Simulation summary

Crystal, Symmetry, System, Theory, Volume per atom [A^3/atom], measured
2H-strontium cobaltate, -, -, r²SCAN+U, 11.9, SrCoO3 (Pm-3m): volume = 11.23 Å³/atom (diffraction)
LaRu2B2, Fddd, non-spin-polarized, r2SCAN, 15.1, -
Sr2RhH5, Pmn21, -, r²SCAN+rVV10, 13.6, -
NaZnIn2S4, R-3m, -, r²SCAN+rVV10, 19.6, -
MnCoP, Pnma, -, PBE, 11.3, volume = 11.64 Å³/atom (diffraction)
Sr3FeO5, Immm, -, r²SCAN+U, 14.3, -
LiNb2O5(OH), Pmn21, -, r²SCAN+rVV10, 10.5, -
TiPdP, P-62m, -, r2SCAN, 14.4, -
CsKPt3Se4, Fdd2, -, r²SCAN+rVV10, 27.1, -
TiCr2, P6/mmm, non-spin-polarized, r2SCAN, 13.0, TiCr2 (P63/mmc): volume = 14.05 Å³/atom (diffraction)
ScFe2Si2, I4/mmm, non-spin-polarized, r2SCAN, 13.7, ScFe2Si2 (Pbcm): volume = 13.44 Å³/atom (diffraction)
Ti3W5Cu6, P4/mmm, -, PBE, 14.6, -
HfZrIr6, P4/mmm, -, r2SCAN, 15.4, -
SrRh, Cmcm, -, PBE, 28.1, -
Pa3Fe2, R-3, -, r2SCAN, 18.9, -
Sr4FeO5, Pmmm, -, r²SCAN+U+rVV10, 15.8, -